DFT results

DFT (LDA) run on AlN in Fm-3m finished: volume = 8.1 Å³ per atom; vs lab value: AlN (P63mc): volume = 10.43 Å³/atom (diffraction)
DFT (LDA) run on Li2GeO3 in Cmc21 finished: volume = 10.4 Å³ per atom; vs lab value: volume = 10.66 Å³/atom (diffraction)
rigid-ion Morse (force field) run on O6Sr2TiZr in Fm-3m finished: volume = 13.1 Å³ per atom
DFT (LDA) run on AlN2Sc in P4/mmm finished: volume = 9.7 Å³ per atom
DFT (PBE) run on AgInTe2 in R3m finished: volume = 35.3 Å³ per atom; vs lab value: AgInTe2 (I-42d): volume = 33.02 Å³/atom (diffraction)
DFT (PBEsol) run on AlCu2GaS4 in I-4 finished: volume = 18.2 Å³ per atom
PET-MAD-S 1.6 (machine-learned potential) run on AlGaNP in R3m finished: volume = 15.5 Å³ per atom
DFT (PBEsol) run on C2Ge3Si5 in Imm2 finished: volume = 16.0 Å³ per atom
PET-OMat-S (machine-learned potential) run on Ge2SiSn in I2_12_12_1 finished: volume = 25.7 Å³ per atom
rev-vdW-DF2 run on Ge2BiSb3Te8 in Pm finished: volume = 31.6 Å³ per atom
MACE-MPA-0 (machine-learned potential) run on Cu3InO2 in R-3m finished: volume = 16.0 Å³ per atom
PET-OMAD-S (machine-learned potential) run on GeSi5 in P3m1 finished: volume = 20.4 Å³ per atom
DFT (PBEsol) run on CdCr6Ge in Pm-3 finished: volume = 12.4 Å³ per atom
DFT (PBEsol) run on CdGa4MgO8 in R3m finished: volume = 10.9 Å³ per atom
DFT (PBEsol) run on Si6Sn5Ge in Cm finished: volume = 25.8 Å³ per atom
DFT (PBE) run on TiMoC in I-4m2 finished: volume = 13.0 Å³ per atom
DFT (PBE) run on AsFePt in P-62m finished: volume = 15.0 Å³ per atom
MACE-MPA-0 (machine-learned potential) run on Al2AsGaLa2 in Imm2 finished: volume = 23.5 Å³ per atom
PBEsol+D3(BJ) run on AsCl5FKRb2 in I4mm finished: volume = 27.0 Å³ per atom
PBE+D3(BJ) run on antimony selenide iodide in Pnma finished: volume = 30.7 Å³ per atom; vs lab value: volume = 31.15 Å³/atom (diffraction)
DFT (PBEsol) run on silicon(IV) selenide in P3_121 finished: volume = 24.8 Å³ per atom; vs lab value: SiSe2 (Ibam): volume = 28.28 Å³/atom (diffraction)
rVV10 run on Sn3Ge in P-4m2 finished: volume = 33.9 Å³ per atom
DFT (r2SCAN) run on HgCdTe2 in P-4m2 finished: volume = 35.4 Å³ per atom
DFT (PBEsol) run on AlGa2P3 in I-4m2 finished: volume = 20.2 Å³ per atom
DFT (r2SCAN) run on WTiO4 in Cmmm finished: volume = 10.8 Å³ per atom
PBE+D3 run on As2Ge2O in Cmc2_1 finished: volume = 21.6 Å³ per atom
PBEsol+D3(BJ) run on MgGeP2 in I-42d finished: volume = 21.4 Å³ per atom
DFT (PBEsol) run on HfMoN6Ti3Zr in Cm finished: volume = 10.2 Å³ per atom
DFT (PBE) run on CaSb2Zn2 in P-3m1 finished: volume = 26.1 Å³ per atom; vs lab value: volume = 25.50 Å³/atom (diffraction)
DFT (LDA) run on B1 yttrium(III) phosphide finished: volume = 21.4 Å³ per atom; vs lab value: volume = 22.69 Å³/atom (diffraction)
r2SCAN+rVV10 run on Ge2Sb2Se5 in P-3m1 finished: volume = 24.9 Å³ per atom
DFT (PBEsol) run on rock-salt lead monoselenide finished: volume = 28.4 Å³ per atom; vs lab value: volume = 28.67 Å³/atom (298 K, diffraction)